Calculated properties

| Crystal | Space group | System | Method | Remark | Highest optical phonon frequency at Γ [cm⁻¹] | observed |
|---|---|---|---|---|---|---|
| Ba2La2InGa3Al4 | I4mm | on the lattice of Ba2Sr2InGa3Al4 | r²SCAN | without LO-TO splitting | 280 | - |
| trigonal MgBe5S2Te4 | P3m1, #156 | - | GGA-PBEsol | without LO-TO splitting | 605 | - |
| HfZr4 | Immm | - | MACE-MPA-0 (machine-learned potential) | doubtful: the cells may differ in a second way, such as a distortion that only some of them made, so their differences needn't come from the stated change; without LO-TO splitting | 146 | - |
| monoclinic SrBi2O4 | C2/m, #12 | -1% uniaxial strain along [001] | r2SCAN+D3(BJ) | without LO-TO splitting | 679 | - |
| D03-ordered triiron aluminide | - | +1% biaxial strain in the (001) plane | HSE12s | doubtful: the cells may be in different spin or electronic states, so their differences needn't come from the stated change; without LO-TO splitting | 351 | - |
| SnPb3Ge4 | P3m1 | - | PET-MAD-S 1.6 (machine-learned potential) | without LO-TO splitting | 245 | - |
| dreyerite (BVO) | - | - | r²SCAN | without LO-TO splitting | 877 | highest zone-centre phonon = 858 cm⁻¹ (Raman) |
| InGa6P7 | R3m | at 6 GPa | GGA-PBEsol | without LO-TO splitting | 416 | - |
| orthorhombic ordered In0.5Ga0.5P0.5Sb0.5 | P2221, #17 | - | GGA-PBEsol | without LO-TO splitting | 296 | - |
| monoclinic Zr5W | C2/m, #12 | - | MACE-MPA-0 (machine-learned potential) | without LO-TO splitting | 145 | - |
| rhombohedral Ru2AlCu | R-3m, #166 | on the lattice of Ru2NiCu | PET-OMat-S (machine-learned potential) | without LO-TO splitting | 389 | - |
| trigonal ordered Rb0.5Na0.5ZnP | P-3m1, #164 | - | GGA-PBEsol | without LO-TO splitting | 331 | - |
| tetragonal LaCoAl5 | P4/mmm, #123 | at 1.5 GPa | HSE | without LO-TO splitting | 395 | - |
| hexagonal ordered SrAgP0.5As0.5 | P-6m2, #187 | at 3 GPa | GGA-PBEsol | without LO-TO splitting | 248 | - |
| orthorhombic LiSb3O4Cl2 | Amm2, #38 | +3% biaxial strain in the (100) plane | GGA-PBEsol | without LO-TO splitting | 556 | - |
| tetragonal Ag2Bi2O2SSe | P4mm, #99 | - | SevenNet-0+D3(BJ) (machine-learned potential) | without LO-TO splitting | 434 | - |
| tetragonal SrCoAl6 | P4/mmm, #123 | - | PET-OMat-S (machine-learned potential) | without LO-TO splitting | 366 | - |
| tetragonal HfSn3O8 | P-4m2, #115 | - | r²SCAN | without LO-TO splitting | 761 | - |
| tetragonal Fr2CaCl4 | I4/mmm, #139 | - | GGA-PBEsol | without LO-TO splitting | 273 | - |
| BaIr2Cu | R3m | -1.2% biaxial strain in the (0001) plane | PET-OMat-S (machine-learned potential) | without LO-TO splitting | 220 | - |
| LaAg5 | F-43m | - | HSE | without LO-TO splitting | 217 | - |
| orthorhombic RbO2Cl | Cmcm, #63 | - | r2SCAN+D4 | without LO-TO splitting | 830 | - |
| chalcopyrite beryllium silicon nitride | - | +1% biaxial strain in the (110) plane | r²SCAN | without LO-TO splitting | 888 | - |
| cubic Mg2Cu6B | Fm-3m, #225 | - | DFT-LDA | without LO-TO splitting | 602 | - |